{"formula": "Cu3Au-type Ni3Pt", "xc": "vdW-DF2", "net magnetization [μB/atom]": 0.61, "observed": "saturation moment per atom 0.415 μB (Cu3Au type, 0 K, ordered state)"}
{"formula": "gamma-CuBr", "sg": "F-43m", "case": "+2% biaxial strain in the (001) plane", "xc": "rev-vdW-DF2", "volume per atom [Å³/atom]": 23.2, "observed": "unstrained CuBr (F-43m): volume 23.03 Å³/atom (diffraction)"}
{"formula": "Hf2 O8 Ti1 V1", "sg": "Cm", "case": "biaxially strained by +1% in the (100) plane", "xc": "DFT-r2SCAN", "longest V–X distance (X = first-shell neighbor) [Å]": 2.174, "strain along the (100) plane normal [%]": -0.891}
{"formula": "Al1 Ga3 In4 N7 P1", "sg": "Pm", "case": "biaxially strained by +1.5% in the (001) plane", "xc": "DFT (LDA)", "calculated electronic band gap [eV]": 0.00}
{"formula": "Al3 N4 W1", "sg": "P-6m2", "xc": "LDA (VWN)", "D(E) averaged from about 0.2 eV below to about 0.2 eV above E_F [states/eV per atom]": 0.204}
{"formula": "B2 N1 Sb1", "sg": "P3m1", "xc": "DFT-PBE", "theoretical density [g/cc]": 5.342, "average nearest-neighbor distance ⟨d_NN⟩ [Å]": 1.794, "lattice parameter a [Å]": 3.228, "unit-cell parameter c [Å]": 5.422, "mean distance between the antimony site and the 4 closest atoms [Å]": 2.203}
{"formula": "Cs2 I3 Rb1", "sg": "I4/mmm", "case": "uniaxial strain ∥ [001]: +3%", "xc": "HSE06@PBE", "calculated smallest direct gap [eV]": 4.796}
{"formula": "AuScO2", "sg": "P63/mmc", "xc": "DFT-PBEsol", "volume per atom [Å³/atom]": 13.6}
{"formula": "C2 N2 V1 Zr3", "sg": "R3m", "xc": "DFT-r2SCAN", "formation energy from the elements [eV per atom]": -1.33}
{"formula": "Fe1 I1 P1", "sg": "Pmn21", "xc": "MACE-MPA-0 (machine-learned potential)", "remark": "doubtful: it relaxed to a cell whose proportions differ from the given one's by over 8%", "formation energy from the elements [eV per atom]": 0.07}
{"formula": "C1 N2 Ti2 V1", "sg": "C2/m", "case": "biaxially strained by -1.5% in the (100) plane", "xc": "DFT-PBEsol", "volume per atom [Å³/atom]": 9.0}
{"formula": "Nb3 Se4 Te4 V1", "sg": "P3m1", "case": "biaxially strained by +3% in the (10-10) plane", "xc": "DFT-PBE", "maximum spin magnetic moment on a single atom [μ_B]": 1.214}
{"formula": "Bi1 Mn1 Na1", "sg": "P4/nmm", "case": "+1.5% biaxial (110) strain at constant perpendicular cell length", "xc": "TASK", "effective mass of electrons [m_e]": 1.30}
{"formula": "Be1 Ge1 S3", "sg": "R3m", "xc": "PBE+D3(BJ)", "lattice parameter a [Å]": 3.422, "unit-cell parameter c [Å]": 27.47, "theoretical density [g/cc]": 3.179, "average nearest-neighbor distance ⟨d_NN⟩ [Å]": 2.241, "min. S–1NN distance [Å]": 1.976, "longest S–X distance (X = first-shell neighbor) [Å]": 2.418}
{"formula": "Co1 Rh7 Ru6", "sg": "P3m1", "case": "biaxially strained by +2% in the (0001) plane", "xc": "DFT-PBE", "volume per atom [Å³/atom]": 14.1}
{"formula": "NbPS", "sg": "Immm", "case": "+1.5% uniaxial strain along [100]", "xc": "MACE-MPA-0 (machine-learned potential)", "volume per atom [Å³/atom]": 16.4, "observed": "unstrained NbPS (Immm): volume 16.08 Å³/atom (diffraction)"}
{"formula": "Ga1 N4 Sr2 Ta1", "sg": "P4mm", "xc": "DFT-PBEsol", "theoretical density [g/cc]": 6.705, "average nearest-neighbor distance ⟨d_NN⟩ [Å]": 2.082, "lattice parameter a [Å]": 3.894, "unit-cell parameter c [Å]": 7.872, "mean first-shell distance at the Ta site [Å]": 1.882}
{"formula": "Bi4 Ca1 Sr1 Zn4", "sg": "P2/m", "xc": "DFT-PBEsol", "volume per atom [Å³/atom]": 27.6}
{"formula": "WTi3Si4", "sg": "Pmm2", "case": "-0.5% uniaxial strain along [001]", "xc": "DFT-r2SCAN", "remark": "doubtful: the average over energy may be far from the value at the Fermi level itself, and can even change the other way", "D(E) averaged from about 0.2 eV below to about 0.2 eV above E_F [states/eV per atom]": 0.436}
{"formula": "As1 Cd1 Li1 O4", "sg": "I-4", "xc": "mBJ", "effective mass of electrons [m_e]": 0.63}
{"formula": "O9 Pb3 Ti2 Zr1", "sg": "P4mm", "xc": "SevenNet-0 (machine-learned potential)", "remark": "doubtful: it relaxed to a cell whose proportions differ from the given one's by over 8%", "formation energy from the elements [eV per atom]": -2.38}
{"formula": "Cs1 F2 Tl1", "sg": "P4/mmm", "xc": "DFT-PBEsol", "effective mass of electrons [m_e]": 0.43}
{"formula": "BaAlSiH", "sg": "P3m1", "case": "-2.4% biaxial strain in the (0001) plane", "xc": "DFT-HSE06", "calculated electronic band gap [eV]": 1.28}
{"formula": "C3 N3 Nb2 Ta4", "sg": "P-62m", "xc": "PBE+rVV10L", "D(E) averaged from about 0.4 eV below to about 0.4 eV above E_F [states/eV per atom]": 0.507}